crystal	space group	case	experimental value	functional	computed E<sub>g</sub>^dir [eV]
cadmium(II) chloride	-	two-dimensional crystal	-	r2SCAN+rVV10	4.753
SnGeS2	Pmn21	-	-	DFT-LDA	1.028
fluorite cerium dioxide	-	+2% uniaxial strain along [110]	unstrained CeO2 (fluorite, Fm-3m): smallest direct gap 3.37 eV (powder, diffuse reflectance)	HSE06 hybrid DFT	3.518
Na2CdSe2	Ibam	-	-	DFT-LDA	1.123